DFT results

| Formula | Symmetry | System | Functional | Remark | Result | measured |
|---|---|---|---|---|---|---|
| cubic CuZrF₆ | - | - | PBEsol | doubtful: the average over energy may be far from the value at the Fermi level itself, and can even change the other way | DOS within ~0.2 eV of EF 0.497 states/eV per atom | - |
| SnHf₂ | #194 | - | HSE06 | - | elastic constant C33 254.3 GPa; elastic constant C44 52.87 GPa; Poisson's ratio (Hill) 0.276; longitudinal sound speed in the polycrystalline material 4.072 km/s; polycrystalline shear wave velocity 2.265 km/s; Debye temperature ΘD from the average sound velocity 270.4 K | - |
| RhSr₂CdO₅ | #71 | -2.25% equibiaxial strain in (001) | PBEsol | - | DOS within ~0.2 eV of EF 0.222 states/eV per atom; strain-induced change in total energy 11.99 meV per atom; mean biaxial stress (tension positive) -6.202 GPa | - |
| Y₄In₃BN₈ | #156 | at 2.5 gigapascals | PBEsol | - | cell volume per atom 15.4 Å^3/atom | - |
| Ti3Ru2Mg3 | P-62m | - | optPBE-vdW | - | heat of formation -0.20 eV per atom | - |
| SnCdPb₂Se₄ | #156 | - | HSE06 | - | crystal density 5.551 g/cc; ⟨dNN⟩ 2.786 Å; cell length a 4.285 Å; unit-cell edge length c 18.09 Å; mean Sn-site bond distance (CN = 4) 2.982 Å | - |
| Hf₂CTe | #194 | - | PBEsol | - | elastic constant C33 300.0 GPa; elastic constant C44 126.3 GPa; Poisson's ratio (Hill) 0.221; longitudinal sound speed in the polycrystalline material 5.003 km/s; polycrystalline shear wave velocity 2.993 km/s; Debye temperature ΘD from the average sound velocity 383.2 K | - |
| TiGa7 | Fm-3m | -1% biaxial strain in the (001) plane | MACE-MPA-0 (machine-learned potential) | - | strain-induced change in total energy 1.109 meV per atom; mean biaxial stress (tension positive) -1.060 GPa | - |
| ZrGa6 | Fm-3m | - | LDA | - | DOS within ~0.2 eV of EF 0.451 states/eV per atom | - |
| Zn₂HgBeTe₂Se₂ | #1 | - | PBEsol | - | hole effective mass mh* harmonically averaged over directions 0.207 m₀ | - |
| Al₅Ni₃PtRu | #99 | - | LDA | doubtful: it includes the strain energy of another functional's geometry | heat of formation -0.74 eV per atom | - |
| TiC | #187 | keeping the WC lattice | MACE-MPA-0 (machine-learned potential) | - | G_Hill 54.18 GPa; aggregate Young's modulus Y (VRH) 152.7 GPa; elastic constant C11 376.1 GPa; elastic constant C12 265.6 GPa; elastic constant C13 180.8 GPa; elastic constant C33 526.1 GPa | unstrained TiC (Fm-3m): shear modulus = 178 GPa (ceramic, 96% dense, pulse-echo ultrasonic); unstrained TiC (phase not stated): Young's modulus = 450 GPa (fibre, tensile) |
| GaNiCo₂ | #123 | - | LDA | - | DOS within ~0.2 eV of EF 1.400 states/eV per atom; average vF 1.736 10⁵ m/s; spin polarization near the Fermi level -60.92 %; largest single-site spin moment (m_max) 1.182 Bohr magnetons | - |
| Fe₃Ta₂Hf | #123 | - | OFR2 | - | net magnetization 0.33 μB/atom | - |
| ScSbSe₃ | #11 | - | r2SCAN+D3(BJ) | - | cell volume per atom 26.2 Å^3/atom | - |
| Al₆N₅As | #146 | - | rSCAN | doubtful: it includes the strain energy of another functional's geometry | heat of formation -1.28 eV per atom | - |
| VMnO₄ | #26 | - | HSE06 | doubtful: it includes the strain energy of another functional's geometry | heat of formation -2.06 eV per atom | - |
| N | #20 | at 0.5 gigapascals | HSE06+D3 | - | calculated VBM–CBM gap 9.37 eV | N2 (Pa-3): optical gap = 8.5 eV (film, 6 K, VUV absorption) |
| TiMg₈Si₃S₁₆ | #6 | - | r2SCAN | - | average first-shell bond length around the S site 2.350 Å | - |
| Rh2Au | P-3m1 | - | PBEsol | - | Debye temperature ΘD from the average sound velocity 341.4 K | - |
| Cd₂NiC₁₀N₄O₈H₁₄Cl₄ | #2 | - | HSE06 | - | G_Hill 8.12 GPa; aggregate Young's modulus Y (VRH) 21.06 GPa; largest single-site spin moment (m_max) 1.751 Bohr magnetons; Poisson's ratio (Hill) 0.297; longitudinal sound speed in the polycrystalline material 3.536 km/s; polycrystalline shear wave velocity 1.901 km/s | - |
| Ga₂In₃BAs₆ | #156 | - | PBEsol | - | cell volume per atom 23.9 Å^3/atom | - |
| V₂NiS₄ | #12 | - | r2SCAN | doubtful: a missing or small moment may come from starting with too little spin, or none | cell volume per atom 14.7 Å^3/atom | - |
| Nb₃SbO₈F₄ | #25 | - | PET-MAD-S 1.6 (machine-learned potential) | - | lowest zone-center optical phonon frequency (negative if imaginary) -66.35 cm-1 | - |
| C₁₃H₁₁Br₂N₂Sb | #8 | -1% equibiaxial strain in (001) | r2SCAN | - | distance from N to its farthest first-shell neighbor 1.354 Å | - |
| Fe₅Mn₄Si₃ | #44 | - | HISS | - | cell volume per atom 13.5 Å^3/atom | - |
| CrMn₂Se₄ | #111 | keeping the Cu₂CrSe₄ lattice | LDA | doubtful | DOS within ~0.2 eV of EF 0.818 states/eV per atom; spin polarization near the Fermi level 4.58 %; largest single-site spin moment (m_max) 2.239 Bohr magnetons | - |
| Ag2SrO2 | P-3m1 | - | BLYP | - | elastic constant C33 88.40 GPa; elastic constant C44 30.72 GPa; Poisson's ratio (Hill) 0.334; longitudinal sound speed in the polycrystalline material 4.147 km/s; polycrystalline shear wave velocity 2.072 km/s; Debye temperature ΘD from the average sound velocity 267.1 K | - |
| RuIr4Si5 | Cmmm | - | PBEsol | - | cell volume per atom 13.0 Å^3/atom | - |
| InPd₇ | #139 | at 5 gigapascals | OFR2 | - | calculated VBM–CBM gap 0.00 eV | - |
| BaPd2Ga | Pmmn | - | SevenNet-l3i5 (machine-learned potential) | without LO-TO splitting | highest-frequency Γ mode without LO–TO splitting 218 cm-1 | - |
| MgZnMo2O8 | P2 | +1.5% shear strain between [010] and [001] | HSE06@PBE | - | calculated VBM–CBM gap 4.22 eV | - |